| crystal | space group | system | experiment | method | remark | result |
|---|---|---|---|---|---|---|
| C2H7ClN4O5 | P2_1/c | pressurized to 2 GPa | - | PET-OMat-S+D3(BJ) (machine-learned potential) | - | lowest zone-centre optic mode frequency (negative when imaginary) 59.56 cm-1 |
| AlNi2 | Pnma | cell parameters taken from Pd2Al | - | r2SCAN meta-GGA | - | density of states within about 0.4 eV of the Fermi energy 0.837 states/eV per atom |
| LiGa3 | Pm-3m | - | - | r2SCAN+SOC | - | density of states within about 0.4 eV of the Fermi energy 0.276 states/eV per atom |
| NW2 | P-31m | - | NW2 (Fm-3m): formation enthalpy = -17 kcal/mol (298 K) | OFR2 | - | E_f -0.13 eV atom⁻¹ |
| FeNbF6 | Fm-3m | spins ferromagnetic | - | MS0 | - | magnetization M 0.38 Bohr magnetons per atom |
| Be2F8Na2Sr | R-3m | - | - | PBE0 | - | calculated band-gap energy 10.10 eV |
| hexagonal Gd2O3 | P-3m1 | sheared by +1.8% between the [11-20] and [1-100] axes | - | HSE06 hybrid DFT | - | largest local spin magnetic moment μ_spin 6.844 μ_B |
| La4Ru4AlGa | C2 | +1.2% biaxial strain in the (100) plane | - | HSE06 hybrid DFT | - | density of states within about 0.2 eV of the Fermi energy 0.290 states/eV per atom; energy relative to the unstrained structure 1.915 meV atom⁻¹; ⟨σ_∥⟩ (tension positive) 1.215 GPa |
| AsBiCs3Li2Rb | P3m1 | - | - | MACE-MPA-0 (machine-learned potential) | - | lowest zone-centre optic mode frequency (negative when imaginary) 20.40 cm-1 |
| Ga2S3 | I4_1md | uniaxially strained by -1% along [001] | unstrained Ga2S3 (Cc): volume = 21.34 Å³/atom (294 K, diffraction) | HSE06 hybrid DFT | - | volume per atom 24.5 Å³ per atom |
| As3Ga5PSb | Imm2 | - | - | r2SCAN meta-GGA | - | v_L (polycrystal) 5.042 km s⁻¹; transverse wave speed c_T in a polycrystalline solid 2.978 km s⁻¹; Debye temperature from elastic constants 343.7 K |
| C7H4Br2Se | P2_1/m | - | - | rVV10 | - | lowest zone-centre optic mode frequency (negative when imaginary) 21.08 cm-1 |
| PbS2Sn | Amm2 | - | - | r2SCAN meta-GGA | - | hole effective mass (harmonic mean over directions) 0.213 m₀ |
| Ga4Mn2Sc | I4/mmm | - | - | HSE06 hybrid DFT | doubtful | modulus of rigidity (Hill average) 43.50 GPa; Young's modulus (Voigt–Reuss–Hill average) 108.0 GPa; stiffness matrix element C11 144.6 GPa; stiffness matrix element C12 66.96 GPa; stiffness matrix element C13 26.41 GPa; stiffness matrix element C33 113.2 GPa |
| C3H20N4S10 | Fmm2 | pressurized to 0.5 GPa | - | HSE06+D3(BJ) | - | calculated minimum direct band gap 2.531 eV |
| CGd2 | R-3m | - | - | HSE06 hybrid DFT | - | volume per atom 24.0 Å³ per atom |
| BiLaRb2S4 | P2/m | pressurized to 1 GPa | - | DFT (PBEsol) | - | volume per atom 28.2 Å³ per atom |
| Ba6Mo2N6O | R-3 | - | - | DFT (PBEsol) | - | stiffness matrix element C13 43.97 GPa; stiffness matrix element C33 59.31 GPa; stiffness matrix element C44 26.52 GPa; ν_VRH 0.307; v_L (polycrystal) 3.931 km s⁻¹; transverse wave speed c_T in a polycrystalline solid 2.076 km s⁻¹ |
| TaV2C2 | Immm | - | - | r2SCAN+rVV10 | - | density of states within about 0.2 eV of the Fermi energy 0.455 states/eV per atom |
| Cd6SSe4Te | P3m1 | - | - | r2SCAN meta-GGA | - | E_f -0.60 eV atom⁻¹ |
| Ga4N3P | R3m | - | - | DFT (PBEsol) | - | volume per atom 13.3 Å³ per atom |
| Sc5Fe4Cu | P4/mmm | - | - | HSE06 hybrid DFT | doubtful: the cell isn't fully relaxed | E_f -0.06 eV atom⁻¹ |
| Sn2V | Fddd | - | volume = 20.24 Å³/atom (diffraction) | PET-OMat-S (machine-learned potential) | - | volume per atom 20.5 Å³ per atom |
| AlO4W | I4_1/a | - | - | r2SCAN meta-GGA | - | E_f -2.60 eV atom⁻¹ |